Simulation summary

With r²SCAN, we obtain for monoclinic Fe₃Au₈ (C2/m) (spins alternating (010) planes) a net magnetization of 0.0 μB/atom.

With BEEF-vdW, we obtain for tetragonal Mg₂Sc₂Co (I4/mmm) a net magnetization of 0.1 μB/atom.

With GGA-PBEsol, we obtain for triclinic K₂H₄CoTe₂O₁₀ (P-1) (remark: doubtful) a net magnetization of 0.1 μB/atom.

Calculations on MnCo2Sn (Fm-3m) with DFT-LDA yield a net magnetization of 1.3 μB/atom. Experimentally, it has a saturation moment per atom of 1.27 μB (saturation magnetisation).

With r²SCAN, we obtain for hexagonal DyFe₃B₂ (P6/mmm) (+6.75% shear strain between [11-20] and [0001]) (remark: doubtful: a reported test of magnetic order or of stability may not show what is said of it) a net magnetization of 1.5 μB/atom.

With HSE12s, we obtain for CoPtAgCu (Pmm2) a net magnetization of 0.7 μB/atom.

Calculations on monoclinic Cd₂IrO₄ (P2/m) (on the lattice of Mn2IrO4) with HSE yield a net magnetization of 0.1 μB/atom.

Calculations on orthorhombic Pt₂Fe₅Pd (Imm2) (on the lattice of Mn2Fe5Pd) with r²SCAN yield a net magnetization of 1.8 μB/atom.

With GGA-PBEsol, we obtain for rhombohedral PrCuO₃ (R-3c) (+3.38% shear strain between [11-20] and [0001]) a net magnetization of 0.3 μB/atom.

Calculations on GeMnSe4 (C2/m) with HSE yield a net magnetization of 0.5 μB/atom.

With GGA-PBEsol, we obtain for rhombohedral Fe₃CoSi₄ (R3) (+3.6% biaxial strain in the (0001) plane) a net magnetization of 0.4 μB/atom.

Calculations on trigonal Rh₃Ni₂Cu (P3m1) with r²SCAN yield a net magnetization of 0.6 μB/atom.

With GGA-PBEsol, we obtain for EuZnSbF (P4/nmm) (+2.25% shear strain between [001] and [100]) a net magnetization of 1.7 μB/atom.

Calculations on tetragonal MoAu₃ (I4/mmm) with GGA-PBEsol yield a net magnetization of 0.2 μB/atom.

Calculations on orthorhombic FeCo₄Pt₆Cu (Pmm2) with HSEsol yield a net magnetization of 1.2 μB/atom.

Calculations on Ag3Ir2Co5 (P3m1) with r²SCAN yield a net magnetization of 1.1 μB/atom.